With HSE, we obtain for Pb2SrCaTe4 [P2/m, No. 10] a calculated VBM–CBM gap of 2.07 eV.
With HSE, we obtain for Zr2VN2 [C2/m, No. 12] a calculated VBM–CBM gap of 0.00 eV.
Calculations on LaPtAs(110) surface [I41md, No. 109] (8.9-Å-thick slab) with GGA-PBEsol yield a calculated VBM–CBM gap of 0.00 eV.
With HISS, we obtain for the (100) surface of V8Mo [I4/mmm] (13.4 Å film) a calculated VBM–CBM gap of 0.00 eV.
Calculations on NbW2Mo [Immm, No. 71] with HISS yield a calculated VBM–CBM gap of 0.00 eV.
Calculations on SrGe2O5 [P-1] with GW (G0W0@r2SCAN) yield a calculated VBM–CBM gap of 4.91 eV.
With HISS+SOC, we obtain for a sheet of HfZrS4 [C2/c, No. 15] (number of layers: 2) a calculated VBM–CBM gap of 2.32 eV.
Calculations on HfTiN2Se [C2/m, No. 12] with r²SCAN yield a calculated VBM–CBM gap of 0.00 eV.
With GGA-PBEsol, we obtain for Cs2I3BrF2 [I4mm, No. 107] a calculated VBM–CBM gap of 1.31 eV.
With HSE, we obtain for the (0001) surface of MoIr3 [P63/mmc] (6.6 Å film) a calculated VBM–CBM gap of 0.00 eV.
With rVV10, we obtain for a sheet of SnAsTe3 [R3m, No. 160] (1 layer thick) a calculated VBM–CBM gap of 0.00 eV.
Calculations on Al3BNP3 [P1, No. 1] with GGA-PBEsol (remark: doubtful: it relaxed to a cell whose proportions differ from the given one's by over 8%) yield a calculated VBM–CBM gap of 0.07 eV.
With WC, we obtain for Ca3Bi3As2PSe2S [P1, No. 1] a calculated VBM–CBM gap of 0.97 eV.
With r²SCAN, we obtain for the (001) surface of ZrNiSi [I4/mmm] (19.4 Å film) a calculated VBM–CBM gap of 0.00 eV.
With HISS, we obtain for RuSeTe [P213, No. 198] a calculated VBM–CBM gap of 1.60 eV.
Calculations on ScGaO3(001) surface [C2/c, No. 15] (10.6-Å-thick slab) with HSE yield a calculated VBM–CBM gap of 4.67 eV.
With r2SCAN+SOC, we obtain for Ba3Ag4Sn2(001) surface [C2/m, No. 12] (9.3-Å-thick slab) a calculated VBM–CBM gap of 0.00 eV.
Calculations on La2YMn4Sn4 [Immm, No. 71] with HSEsol (remark: not the ground state) yield a calculated VBM–CBM gap of 0.00 eV.
Calculations on NbSiBi [P4/nmm, No. 129] with r²SCAN yield a calculated VBM–CBM gap of 0.00 eV.
With HSE, we obtain for Co2NiAg [I4/mmm, No. 139] a calculated VBM–CBM gap of 0.00 eV.
With GGA-PBEsol, we obtain for Y3ScAg2(110) surface [P4/mmm, No. 123] (5.0-Å-thick slab) a calculated VBM–CBM gap of 0.00 eV.
With GGA-PBEsol, we obtain for a (110) film of CaYIr (~7 Å thick, outermost Ca replaced by La) a calculated VBM–CBM gap of 0.00 eV.
With r2SCAN+SOC, we obtain for CsCdInP2(100) surface [C2/m, No. 12] (20.5-Å-thick slab) a calculated VBM–CBM gap of 1.01 eV.
With HSE06+D3(BJ), we obtain for a sheet of Ta2CSeTe [P3m1, No. 156] (1 layer thick) a calculated VBM–CBM gap of 0.00 eV.
Experimentally, AgAlSe2 (chalcopyrite, I-42d) has a band gap of 2.55 eV. Calculations on AgAlSe2 [P3m1] with HSE (remark: doubtful: the cells may differ in a second way, such as a distortion that only some of them made, so their differences needn't come from the stated change) yield a calculated VBM–CBM gap of 1.85 eV.
Calculations on IrPt3(111) surface [Pm-3m, No. 221] (13.5-Å-thick slab) with HSE yield a calculated VBM–CBM gap of 0.00 eV.
When LaCoGe3 (I4mm) is measured, the band gap is 0 eV (a metal, no gap). Calculations on LaCoGe3 [I4mm, No. 107] with optPBE-vdW yield a calculated VBM–CBM gap of 0.00 eV.
Calculations on Pd7CuAs2 [I4/mmm] with optB88-vdW yield a calculated VBM–CBM gap of 0.00 eV.
With PBEsol+DMFT, we obtain for the (10-10) surface of Y6MoSb2 [P-62m] (21.0 Å film) a calculated VBM–CBM gap of 0.00 eV.
Calculations on NdAlH6(11-20) surface [R-3m, No. 166] (6.3-Å-thick slab) with GGA-PBEsol (remark: doubtful) yield a calculated VBM–CBM gap of 0.36 eV.
Calculations on the (010) surface of CeRuSn [C2/m] (4.8 Å film) with HSE yield a calculated VBM–CBM gap of 0.00 eV.
With HSEsol, we obtain for a (100) film of Hf2IrCo2 (about 10 Å thick, orientation given in the ordered crystal's axes, with iron in place of the outermost cobalt) a calculated VBM–CBM gap of 0.00 eV.